CaCl2-type platinic oxide, -3% uniaxial strain along [001] | WC | lowest zone-center optical phonon frequency (negative if imaginary) 177.7 cm⁻¹
Ga3CuAs2Se2 in P-4m2, on the lattice of CuAl3As2Se2 | r2SCAN | ⟨dNN⟩ 2.424 Å | mean Ga-site bond distance (CN = 4) 2.446 Å
AuCs2Cl in Cmcm | PBEsol | mean atomic volume 40 Å3/atom
ordered Mg3Al0.5In0.5 in P4/mmm | PBEsol | enthalpy of formation 0.0 eV/atom
YbTl2Cl4 in I4/mmm, on the lattice of Cs2YbCl4 | AM05 (remark: 4f levels left out) | computed direct gap Eg,dir 3.955 eV
Sn2Al3RhY3 in P-62m | HSE06 | C33 172.0 GPa | C44 86.83 GPa | νH 0.214 | longitudinal wave speed cL in a polycrystal 5.358 km s⁻¹ | vt (polycrystal) 3.233 km s⁻¹ | Debye temperature ΘD from the average sound velocity 381.9 K
CoFeSi2 in P4/mmm | r2SCAN+SOC | near-Fermi-level density of states (DOS, window half-width ≈ 0.2 eV) 0.364 states/eV per atom | largest single-site spin moment (m_max) 0.689 μ_B | largest orbital moment magnitude on any atom 0.010 μ_B
ordered Ga0.25Al0.75As0.25Sb0.75 in Amm2, at 1 GPa | PBEsol+D3(BJ) | computed electronic band gap 0.0 eV
NaHS (sodium sulfhydrate) in Cmcm | HSE06 | computed electronic band gap 4.2 eV
Fe3Ge in Fm-3m, -2.4% uniaxial strain along [111] | WC | magnetization M 1.5 Bohr magnetons per atom; vs measured: unstrained Fe3Ge (Fm-3m): saturation moment per atom 1.323 μB (saturation magnetisation)
tetragonal rutile tin(IV) oxide, -3.6% biaxial strain in the (100) plane | PBEsol (remark: without LO-TO splitting) | highest phonon wavenumber at q = 0 (without LO–TO splitting) 749 cm⁻¹; vs measured: unstrained SnO2 (rutile, P42/mnm): highest zone-centre phonon 777 cm⁻¹ (single crystal, B2g mode)
AlIrZrMg in F-43m, on the lattice of MgZrIrIn | r2SCAN | ⟨dNN⟩ 2.857 Å | mean Al-site bond distance (CN = 8) 2.857 Å